Mo5Ni2Ru3 (space group Cm), at 5 GPa; DFT-HSE06; volume: 13.6 Å^3/atom
C5N4 (space group R3c); PET-MAD-S 1.6+D3(BJ) (machine-learned potential); formation energy per atom: 0.68 eV/atom
Bi2Hf6Ni (space group P-62m); r²SCAN+rVV10; density of electronic states g(E) within roughly 0.2 eV on either side of the Fermi level: 0.560 states/eV per atom
Cl2H4MnO2 (space group C2/m), +1.5% uniaxial strain along [001]; CHGNet 0.3.0 (machine-learned potential) (remark: not the ground state; doubtful: it relaxed to a cell whose proportions differ from the given one's by over 8%); volume: 14.5 Å^3/atom; vs experiment: unstrained Cl2H4MnO2 (C2/m): volume = 13.22 Å³/atom (diffraction)
BiInS3 (space group R3m); HISS+SOC; computed electronic band gap: 1.47 eV; vs experiment: BiInS3 (Pnma): band gap = 1.3 eV (film, 500 nm, optical absorption)
CaCuGa2Pd (space group I-4m2); PET-OMAD-S (machine-learned potential); isotropic shear modulus μ (Hill approximation): 19.71 GPa; modulus of elasticity (Hill average): 54.41 GPa; elastic stiffness coefficient c11: 98.40 GPa; elastic stiffness coefficient c12: 47.57 GPa; elastic stiffness coefficient c13: 77.43 GPa; elastic stiffness coefficient c33: 111.7 GPa
Al2Rh2Si (space group P-3m1); DFT-HSE06; bulk modulus B0: 185 GPa
Bi2ScSe4 (space group R-3m); rVV10; volume: 27.6 Å^3/atom
CuGaU (space group P6_3/mmc); PBEsol+SOC; net magnetic moment μ: 0.73 μB per atom
Mg2Cd2HgTe5 (space group Cm); DFT-PBEsol; formation energy per atom: -0.50 eV/atom
GeLi2SnTe4 (space group Cm); DFT-HSE06; average electron effective mass: 0.45 m₀
Re2Se5Sn2Te3 (space group P3m1); rev-vdW-DF2 (remark: doubtful: the average over energy may be far from the value at the Fermi level itself, and can even change the other way); density of electronic states g(E) within roughly 0.4 eV on either side of the Fermi level: 0.597 states/eV per atom